YSc3Sb3Te (Immm, orthorhombic), Immm ordering, 50% unlike pairs; DFT (PBEsol); volume 25.6 A^3/atom
SrGeSe2 (Pmc21); DFT (PBEsol); volume 25.2 A^3/atom
VSe2 (R-3m, rhombohedral), in the SnSe2 lattice; SCAN+rVV10; density of electronic states g(E) within roughly 0.2 eV on either side of the Fermi level 0.772 states/eV per atom; electron spin polarization in an energy window around E_F 78.92 %; largest local spin magnetic moment μ_spin 1.677 μ_B
LiMgCu12Al2 (Imm2, orthorhombic), (010) biaxial strain, ε = +0.8%; DFT (PBEsol); density of electronic states g(E) within roughly 0.4 eV on either side of the Fermi level 0.274 states/eV per atom; ΔE vs. the undeformed cell 1.319 meV/atom; mean biaxial stress (tension positive) 2.145 GPa
Fe2CoPd3Ni2 (R3m, rhombohedral), pressurized to 6 GPa; DFT (r2SCAN); density of electronic states g(E) within roughly 0.2 eV on either side of the Fermi level 0.896 states/eV per atom; electron spin polarization in an energy window around E_F -66.33 %; largest local spin magnetic moment μ_spin 3.102 μ_B
Cu3AgPd5 (I-4m2, tetragonal); PET-OMAD-S (machine-learned potential); formation energy 0.31 eV per atom
C5H8Te3 (C2/c, monoclinic), pressurized to 2 GPa; GW (G0W0@r2SCAN); computed minimum direct band gap 1.754 eV
CuPS3 (P42/mnm, tetragonal); DFT (PBEsol); computed minimum direct band gap 1.297 eV; vs experiment: band gap 2.2 eV (298 K, UV-vis diffuse reflectance)
Ca2AgBiS4 (P2/m); PET-MAD-S 1.6 (machine-learned potential); formation energy -1.36 eV per atom
TlAg2BiCl6 (R-3, rhombohedral); DFT (r2SCAN) (remark: doubtful); unit-cell parameter c 22.47 Å
CoPtAs (P4/nmm, tetragonal); PBEsol+SOC; computed E_g 0.00 eV
LiHfPd2 (Fm-3m); DFT (PBEsol); elastic stiffness coefficient c44 37.12 GPa; Poisson's ratio ν_H in the Hill approximation 0.456